Simulation summary

W2GeSi3 (space group Pm), neutral W-site vacancy (VW) (next to 1 Ge and 9 Si), supercell of 24 atoms
functional: r²SCAN+rVV10
N(E) within ~0.4 eV of EF: 0.115 states/eV per atom

CoNiSi4 (space group Pmmn), neutral Ni vacancy, 24-atom cell, from the pure elements
functional: PBEsol
energy of formation: 2.56 eV

LiCoF4 (space group P21/c)
functional: PBE
remark: not the ground state
maximum atom-resolved spin moment: 2.941 Bohr magnetons
expt.: ordered moment = 3.62 μB (for Co, 2 K, neutron powder diffraction)

SiGeO4 (space group P63mc)
functional: SevenNet-l3i5 (machine-learned potential)
volume per atom: 19.1 Å^3/atom

O1-cobalt(IV) oxide (space group P-3m1), 2D form, 1-layer
functional: r²SCAN+D3(BJ)
N(E) within ~0.2 eV of EF: 0.657 states/eV per atom
near-EF spin polarization: -99.97 %
maximum atom-resolved spin moment: 0.733 Bohr magnetons

Cd4S2SeTe (space group Cm), (010) surface plane, 4.3 Å slab
functional: PBEsol
ionisation energy: 5.89 eV

BiSbSeTe2 (space group P2/m), 2D form, 1-layer
functional: HSE06
electron affinity: 4.26 eV

TiVRuC (space group P-3m1), B at the C position (B_C) (next to 6 Ti), on 1 of 8 sublattice sites
functional: PBEsol
substitution energy: 1.50 eV

Ta3Ge4Si2 (space group C2)
functional: PET-OMat-S (machine-learned potential)
lowest ω_opt(Γ) (< 0 if imaginary): 89.55 cm⁻¹

W (space group Im-3m)
functional: PBE
N(E) within ~0.4 eV of EF: 0.478 states/eV per atom
direction-averaged ωp: 7.417 eV
mean ρ0 × λ over crystal directions: 8.542 10⁻¹⁶ Ω m²
expt.: plasma energy = 6.4 eV; W (Im-3m): product of resistivity and mean free path = 10.1 10⁻¹⁶ Ω m² (film, by Fuchs' model, Fuchs-Sondheimer fit of resistivity against thickness)

SnSi2Ge3N8 (space group Pm)
functional: PBEsol
static εr: 10.8

HfZrTi2Ge4Si4 (space group C2)
functional: PBE
formation enthalpy: -0.46 eV/atom

TiNbB2 (space group Pmn21), (100) surface, 6.2 Å film
functional: PBE
E_surf: 3.26 J/m²

ZrTiN2 (space group R-3m), (11-20) surface, 9.3 Å film
functional: vdW-DF-cx
remark: doubtful: it includes the strain energy of another functional's geometry
E_surf: 2.97 J/m²

platinum (Pt) (space group I4/mmm), neutral lattice vacancy (VPt), 27-atom simulation cell, -1% equibiaxial strain parallel to (001)
functional: PBE
mean radial displacement of the defect's first coordination shell (positive outward): -0.063 Å
maximum host-atom displacement Δr_max: 0.067 Å

BiSbTe3 (space group P21/m), 2D form, 2-layer stack
functional: PBE+D4
ionisation energy: 4.80 eV